Calculated properties

Ti6Ga2P (P-62m) / r²SCAN / mean atomic volume 16 Å³/atom
C12H14N2O2S4 (P21/c) / rVV10 / mean atomic volume 11 Å³/atom; vs measured: volume = 11.36 Å³/atom (296 K, diffraction)
triclinic C₆H₁₆Cu₂N₂O₁₂ (P1̄, no. 2), under an applied pressure of 1.5 GPa / rev-vdW-DF2 / mean atomic volume 9 Å³/atom; vs measured: C6H16Cu2N2O12 (P-1) at ambient pressure: volume = 9.22 Å³/atom (293 K, diffraction)
tetragonal CsRbMg₂Bi₂ (P4mm, no. 99) / PET-MAD-S 1.6 (machine-learned potential) / mean atomic volume 37 Å³/atom